r²SCAN+D3(BJ)+SOC predicts that monoclinic In$_3$Ga$_2$P$_2$Bi$_3$ (C2) (remark: doubtful: so small a gap may close between the k-points) has a calculated band gap of 0.04 eV. GLLB-SC predicts that CdSiN2 (I-42d) has a calculated band gap of 3.04 eV. vdW-DF-C09 gives InAl4P4Sb (R3m) (on the lattice of InAl4P4As) (remark: doubtful: the gap is so narrow that the bands may be crossed or inverted) a calculated band gap of 0.14 eV. DFT-LDA gives orthorhombic IrOI$_2$ (Immm) a calculated band gap of 0.00 eV. HISS+SOC predicts that tetragonal Mo$_3$RhPt$_2$ (P4/mmm) has a calculated band gap of 0.00 eV. HSE06 hybrid DFT predicts that tetragonal NaAlZrO$_4$ (I$\bar{4}$) has a calculated band gap of 5.78 eV. HSE06 hybrid DFT gives triclinic Sb$_4$Te$_4$SeS$_3$ (P1) (remark: doubtful: the cells may differ in a second way, such as a distortion that only some of them made, so their differences needn't come from the stated change) a calculated band gap of 1.32 eV. DFT (PBEsol) gives hexagonal Ni$_4$GaAs$_3$ (P$\bar{6}$m2) a calculated band gap of 0.00 eV. DD-r²SCANH predicts that lithium gold molybdenum oxide (LiAuMoO₄) (I4̄, No. 82) has a calculated band gap of 3.78 eV. DFT (PBEsol) gives hexagonal TaCuGe (P6$_3$/mmc) (in the ZrCuGe lattice) a calculated band gap of 0.00 eV. sX-LDA gives cubic ZrOsIrAl (F$\bar{4}$3m) (in the TiOsIrAl lattice) a calculated band gap of 0.42 eV. HSE12s gives trigonal SrLaAu$_2$P$_2$ (P$\bar{3}$m1) (uniaxial [11$\bar{2}$0] strain of -3.6%) a calculated band gap of 0.00 eV. OFR2 predicts that tetragonal SrRhSi$_3$ (I4mm) has a calculated band gap of 0.00 eV. rev-vdW-DF2 gives Ba2AgAuO4 (C2/m) (+3.38% shear strain between [100] and [001]) a calculated band gap of 0.59 eV. HSE06 hybrid DFT gives tetragonal La$_2$CaAl (P4mm) a calculated band gap of 0.00 eV. HSE06 hybrid DFT predicts that LiTaRuSn (F-43m) has a calculated band gap of 1.29 eV. r2SCAN meta-GGA gives monoclinic YO$_2$ (C2/m) (in the LuO$_2$ lattice) a calculated band gap of 4.54 eV. Experiment gives SrTa2O6 (orthorhombic, Pnma) a band gap of 4.4 eV. DFT (PBEsol) predicts that SrTa2O6 (Pbam) has a calculated band gap of 3.13 eV. GW (G0W0 from r²SCAN) gives rhombohedral copper(I) cyanide (CuCN) (R3m) a calculated band gap of 4.53 eV. vdW-DF3-opt2 gives AgBrCl (P21/m) (-1% uniaxial strain along [010]) a calculated band gap of 0.00 eV. Experimentally, Al0.75Ga0.25N (alloy, wurtzite, P63mc) has a band gap of 5.25 eV (film, 300 K, deep-UV photoluminescence). HSE06 hybrid DFT predicts that tetragonal GaAl$_3$N$_4$ (P$\bar{4}$m2) (-1% (100) biaxial strain) has a calculated band gap of 4.45 eV. When GaP0.5As0.5 (alloy, F-43m) is measured, the band gap is 2.05 eV. HSE06 hybrid DFT gives monoclinic Ga$_2$PAs (Cm) a calculated band gap of 1.68 eV. TASK gives NiYScSiO6 (R3) a calculated band gap of 2.65 eV. AM05 predicts that monoclinic Na$_2$YScSeS$_3$ (Pm) has a calculated band gap of 1.68 eV.